{"compound": "BeCdO₂", "space_group": "I-42d", "system": "(110)-oriented surface, 6.5 Å thin film", "method": "HSE", "electron affinity χ [eV]": 3.46}
{"compound": "MgCd₄ZnTe₆", "space_group": "P3m1", "system": "Ag-for-Cd substitution (Ag_Cd) (site 3 of 4), 1 out of 12", "method": "LDA", "remark": "doubtful", "total spin moment ms of the cell [μ_B]": 0.349, "maximum site-projected spin moment [μ_B]": 0.035}
{"compound": "BaIn3Bi2", "space_group": "C2/m", "system": "(110) surface, 10.6 Å film", "method": "r²SCAN", "work function φ [eV]": 3.51}
{"compound": "SrO₃", "space_group": "Aea2", "system": "(100)-oriented surface, 11.7 Å thin film", "method": "LDA", "E_vac − E_VBM [eV]": 4.28}
{"compound": "RbAg₃Se₂", "space_group": "P-3m1", "system": "Cl-for-Se substitution (Cl_Se), 1 out of 12", "method": "LDA", "remark": "doubtful: it includes the strain energy of another functional's geometry", "substitution energy E_sub [eV]": 0.51}
{"compound": "Cr₁₆CoNi", "space_group": "C2/m", "method": "r²SCAN", "remark": "doubtful: the run may have ended in a false, metastable or unconverged electronic or spin state", "formation energy from the elements [eV atom⁻¹]": 0.33}
{"compound": "ordered In₀.₇₅Ga₀.₂₅As", "space_group": "Cm", "system": "Al-for-Ga substitution (Al_Ga) (site 1 of 2), 1 out of 6", "lab value": "undoped In0.75Ga0.25As (alloy, F-43m): band gap 0.57 eV (12 K, band-to-band photoluminescence peak)", "method": "HISS", "calculated widest band gap in the vicinity of the Fermi level [eV]": 0.823, "calculated energy separation between the highest filled and lowest empty states [eV]": 0.823}
{"compound": "PdGeTe", "space_group": "P2₁3", "system": "neutral Ge antisite on the Pd site (Ge_Pd), periodic cell with 24 atoms", "method": "r²SCAN", "average DOS within approximately ±0.4 eV of the Fermi level [states/eV per atom]": 0.327}
{"compound": "Y₃Sc₂AlN₆", "space_group": "Cm", "method": "GGA-PBEsol", "bulk modulus B0 [GPa]": 178}
{"compound": "Cs₃TeO₃F₃", "space_group": "R3", "system": "S-for-O substitution (S_O), 1 out of 9", "method": "r²SCAN-L", "remark": "doubtful: it includes the strain energy of another functional's geometry", "substitution energy E_sub [eV]": 1.87}
{"compound": "AgHg₂BS₄", "space_group": "Pmn2₁", "system": "Tl-for-Hg substitution (Tl_Hg), 1 out of 8", "method": "r²SCAN+D4", "total spin moment ms of the cell [μ_B]": 0.926, "maximum site-projected spin moment [μ_B]": 0.170}
{"compound": "MgCu₂", "space_group": "P6₃/mmc", "system": "(10-10)-oriented surface, 8.5 Å thin film", "method": "GGA-PBEsol", "average DOS within approximately ±0.2 eV of the Fermi level [states/eV per atom]": 0.398}
{"compound": "rock-salt ZrN", "lab value": "volume 11.99 Å³/atom (diffraction)", "method": "LDA", "atomic volume [Å³ per atom]": 11.6}
{"compound": "ordered In₀.₃₇₅Al₀.₆₂₅P₀.₇₅Sb₀.₂₅", "space_group": "Cm", "system": "neutral In-site vacancy (V_In) (site 1 of 3), periodic cell with 48 atoms", "method": "r²SCAN", "mean outward relaxation of the nearest neighbours around the defect [Å]": -0.239, "maximum atomic displacement in the host lattice [Å]": 0.315}
{"compound": "Hf3ZrPt4Ga2Bi2", "space_group": "C2", "method": "r²SCAN+D3(BJ)-ATM", "formation energy from the elements [eV atom⁻¹]": -0.94}
{"compound": "Sc₃NiAu₂", "space_group": "P-3m1", "system": "(10-10)-oriented surface, 4.0 Å thin film", "method": "r²SCAN", "average nearest-neighbour interatomic distance [Å]": 2.590, "geometric slab thickness excluding atomic radii [Å]": 2.785, "minimum interatomic distance [Å]": 2.359}